Simulation summary

compound; space group; case; theory; remark; result; experiment
CaMgO4; P21/c; -; MACE-MPA-0+D3(BJ) (machine-learned potential); -; atomic volume 11.3 Å^3/atom; -
HfO8SiTi2; P2/m; -; optB88-vdW; -; hole effective mass (harmonic mean over directions) 1.855 mₑ; -
wurtzite zinc telluride; -; -; PET-MAD-S 1.6 (machine-learned potential); -; atomic volume 28.5 Å^3/atom; volume = 27.59 Å³/atom (diffraction)
Cs2LiFeF6; P-3m1; -; PBE; -; total magnetic moment per atom 0.50 Bohr magnetons per atom; -
Al2La3O9Ti; P4/mmm; +1% biaxial strain in the (001) plane; PBE; -; total magnetic moment per atom 0.04 Bohr magnetons per atom; -
CNNb2; C2/m; -; PBEsol; doubtful; electronic density of states near the Fermi level (within about 0.4 eV) 0.422 states/eV per atom; -
aluminium niobate (AlNbO4); P-4m2; at 10 GPa; PBEsol; -; "lattice parameter along the a axis 3.341 Å; lattice parameter c 5.003 Å; D_calc 5.468 g cm⁻³; avg. NN distance rNN 1.888 Å; minimum first-shell distance around Nb 1.892 Å; maximum distance from Nb to its first-shell neighbors 1.892 Å"; -
PdPtSi2; Pmn21; -; r2SCAN; -; "lattice parameter along the a axis 3.564 Å; length of lattice vector b 5.579 Å; lattice parameter c 6.014 Å; D_calc 9.934 g cm⁻³; avg. NN distance rNN 2.424 Å; minimum first-shell distance around Pd 2.413 Å"; -
CNZr3; R3c; -; PET-OMat-S (machine-learned potential); without LO-TO splitting; ω_max(Γ) 554 cm-1; -
Ga2Al2SbAs3; R3m; +3% biaxial strain in the (11-20) plane; PBEsol; -; "lattice parameter along the a axis 8.344 Å; lattice parameter c 20.66 Å; D_calc 4.420 g cm⁻³; avg. NN distance rNN 2.514 Å; minimum first-shell distance around Ga 2.498 Å; maximum distance from Ga to its first-shell neighbors 2.643 Å"; -
GeHfSi; Fdd2; -; optB88-vdW; -; bulk elastic modulus 116 GPa; -
AgLiO4S; P63; -; PBE; -; me* 0.62 mₑ; -
HfS8Si2Zr; I-4m2; -; r2SCAN; -; calculated lowest direct band-gap energy E_dir 2.195 eV; -
ORuS; Cmmm; -; PBE+U; -; electronic density of states near the Fermi level (within about 0.2 eV) 0.682 states/eV per atom; -
GaInO3; R3c; +3.6% shear strain between [1-100] and [11-20]; PBEsol; -; "avg. NN distance rNN 1.974 Å; minimum first-shell distance around Ga 1.928 Å; maximum distance from Ga to its first-shell neighbors 2.139 Å"; -
InN3ScY; P3m1; -; HSE06; -; calculated lowest direct band-gap energy E_dir 3.222 eV; -